Task: estimate the HSE06 hybrid DFT result for NaTl3S4 in I422.
Answer: computed min. direct gap 2.26 eV

Q: What does GGA-PBE give for Be1 Li4 O3 in C2221, #20?
A: The computed min. direct gap is 5.51 eV.

Q: What does HSE06 hybrid DFT give for TlWF7 in P3?
A: The computed min. direct gap is 4.73 eV.

Q: What does GGA-PBE give for C2 Cs2 Ni1 O6 in C2/m, #12?
A: The computed min. direct gap is 1.44 eV.

Q: What does HSE06 hybrid DFT give for YBiAl3Se5 in P-31m?
A: The computed min. direct gap is 1.47 eV.

Task: estimate the HSE06 hybrid DFT result for O7 S1 Ti2 in F222, #22.
Answer: computed min. direct gap 5.21 eV, ρ_calc 2.24 g/cm3 and E_hull (compound itself excluded from the hull) 25 meV atom⁻¹

Task: estimate the HSE06 hybrid DFT result for F8 Lu2 Yb1 in Cm, #8.
Answer: computed min. direct gap 3.29 eV and ρ_calc 7.95 g/cm3

Task: estimate the HSEsol result for CaGeN2 in I-42d.
Answer: computed min. direct gap 4.17 eV, ρ_calc 4.56 g/cm3 and E_hull (compound itself excluded from the hull) -135 meV atom⁻¹

Q: What does HSE06 hybrid DFT give for Au1 H3 K1 in I4/mmm, #139?
A: The computed min. direct gap is 2.48 eV.

Task: estimate the HSE06 hybrid DFT result for Bi1 Cl6 K2 Tl1 in Pc, #7.
Answer: computed min. direct gap 4.96 eV

Task: estimate the HSE06 hybrid DFT result for Na1 Nb1 S2 in P63/mmc, #194.
Answer: computed min. direct gap 1.77 eV

Task: estimate the r2SCAN meta-GGA result for In3 S5 in C2, #5.
Answer: computed min. direct gap 1.80 eV

Task: estimate the r2SCANh result for Li5CuO3 in P2/m.
Answer: computed min. direct gap 2.75 eV, ρ_calc 2.98 g/cm3 and E_hull (compound itself excluded from the hull) 96 meV atom⁻¹

Task: estimate the LAK result for Ca2 P2 Sr1 in P-3m1, #164.
Answer: computed min. direct gap 2.52 eV

Task: estimate the HSE06 hybrid DFT result for Br6 K2 Ni1 in P63mc, #186.
Answer: computed min. direct gap 1.28 eV

Task: estimate the r2SCAN meta-GGA result for Bi2 Mn2 S5 in R-3m, #166.
Answer: computed min. direct gap 0.78 eV

Task: estimate the HSE06 hybrid DFT result for Al2 Bi1 La1 O6 in R3, #146.
Answer: computed min. direct gap 4.82 eV, ρ_calc 7.60 g/cm3 and E_hull (compound itself excluded from the hull) 43 meV atom⁻¹

Q: What does HSE06 hybrid DFT give for B8 barium oxide?
A: The computed min. direct gap is 3.84 eV.
Experiment gives BaO (NaCl type, Fm-3m) a smallest direct gap of 3.98 eV (single crystal, 2 K, direct gap at X point).

Task: estimate the HSE06 hybrid DFT result for Cu1 Se2 Y1 in C2/m, #12.
Answer: computed min. direct gap 2.14 eV, ρ_calc 5.47 g/cm3 and E_hull (compound itself excluded from the hull) -6 meV atom⁻¹
As measured, Cu1 Se2 Y1 (trigonal, P-3) has a density of 5.57 g/cm³ (X-ray).

Q: What does HSE06 hybrid DFT give for Al2Si2O7 in P-1?
A: The computed min. direct gap is 7.28 eV.

Task: estimate the HSE06 hybrid DFT result for Ag1 Bi1 Cs2 in Cmme, #67.
Answer: computed min. direct gap 1.41 eV

Q: What does HSE06 hybrid DFT give for Br4 Cs2 I2 Pd1 in I4/mmm, #139?
A: The computed min. direct gap is 0.83 eV.

Q: What does HSE06 hybrid DFT give for sodium bismuth sulfide in C2/c, #15?
A: The computed min. direct gap is 1.34 eV.
As measured, NaBiS2 (alloy, Fm-3m) has a band gap of 1.4 eV (nanostructure, optical absorption).

Task: estimate the HSE06 hybrid DFT result for Cl3 Li5 Na2 O2 in I4/mmm, #139.
Answer: computed min. direct gap 5.92 eV

Q: What does HSE06 hybrid DFT give for Au2 P7 in C2/m, #12?
A: The computed min. direct gap is 1.27 eV.

Q: What does HSE06 hybrid DFT give for CsCu3Te2 in P-3m1?
A: The computed min. direct gap is 2.15 eV.

Q: What does HSE06 hybrid DFT give for Ca2 H5 Rh1 in I4mm, #107?
A: The computed min. direct gap is 1.45 eV.

Task: estimate the HSE06 hybrid DFT result for niobium pentabromide in C2/m, #12.
Answer: computed min. direct gap 2.40 eV

Task: estimate the r2SCAN+U+rVV10 result for Br6 Mn1 Te1 in R3, #146.
Answer: computed min. direct gap 2.68 eV

Q: What does r2SCAN meta-GGA give for calcium sulfate in P42nm, #102 (ISPIN = 1)?
A: The computed min. direct gap is 5.46 eV.

Q: What does r2SCAN meta-GGA give for Mg1 S3 Se1 Y2 in Cmcm, #63?
A: The computed min. direct gap is 2.63 eV.

Q: What does r2SCAN meta-GGA give for KBaW2O3N3 in Cmc21?
A: The computed min. direct gap is 1.31 eV.